GGA-PBEsol predicts that alpha-cristobalite silicon dioxide (-1% uniaxial strain along [001]) has a volume of 15 Å3/atom. Experimentally, unstrained SiO2 (P41212) has a volume of 14.27 Å³/atom (diffraction). r²SCAN gives bcc iron a magnetic moment per atom of 2.6 μB/atom. Experimentally, it has a saturation moment per atom of 2.18 μB (mean moment per iron atom).